First-principles data

Q: What does LDA (VWN) give for SnZrSr2O6 (I4/m)?
A: The mean electron effective mass is 0.51 electron masses.

Q: What does r2SCAN+D3(BJ) give for InScSe3 (P3m1)?
A: The formation energy is -1.1 eV per atom.

Q: What does DFT (PBEsol) give for CsKCl2 (Cmcm)?
A: The mean electron effective mass is 0.43 electron masses.

Task: estimate the RPBE result for K2AlBZrO6 (R3m).
Answer: volume 15 Å³ per atom

Task: estimate the DFT (r2SCAN) result for Ru2CrLi (Fm-3m).
Answer: density of states within about 0.2 eV of the Fermi level 0.772 states/eV per atom, mean Fermi velocity 3.700 10⁵ m/s, shear modulus (Hill average) 82.58 GPa, Young's modulus (Hill average) 220.7 GPa, elastic constant C11 328.2 GPa and elastic constant C12 172.8 GPa

Task: estimate the DFT (PBE) result for SnSi7 (Amm2) (remark: doubtful: the gap is so narrow that the bands may be inverted).
Answer: hole mass (harmonic mean over directions) 0.188 m_e

Task: estimate the PET-OMat-S+D3(BJ) (machine-learned potential) result for CdCl2 (cadmium chloride) (R-3m) (+1.5% uniaxial deformation along [1-100], cell otherwise fixed) (remark: without LO-TO splitting).
Answer: highest zone-center phonon frequency 218 cm⁻¹

Task: estimate the PET-OMat-S (machine-learned potential) result for Sn3Zn3As4 (P-42m).
Answer: formation energy 0.1 eV per atom

Task: estimate the MACE-MPA-0 (machine-learned potential) result for PdCoFe2 (Pmmm) ((010)-plane biaxial strain: -1%).
Answer: energy relative to the unstrained cell 0.999 meV/atom and mean in-plane stress, positive in tension -1.196 GPa

Q: What does hybrid DFT (HSE06) give for anatase-type SnO2 (I41/amd)?
A: The calculated smallest direct gap is 3.719 eV.
In the lab, SnO2 (P42/mnm) shows a band gap of 3.6 eV (300 K, optical).

Q: What does DFT (PBE) give for ZnCdMg2S4 (R-3m) (remark: doubtful)?
A: The hole mass (harmonic mean over directions) is 1.074 m_e.

Task: estimate the DFT (LDA) result for pilsenite (Bi4Te3) (+3% (0001) biaxial strain, out-of-plane dimension fixed).
Answer: energy relative to the unstrained cell 19.17 meV/atom and mean in-plane stress, positive in tension 2.886 GPa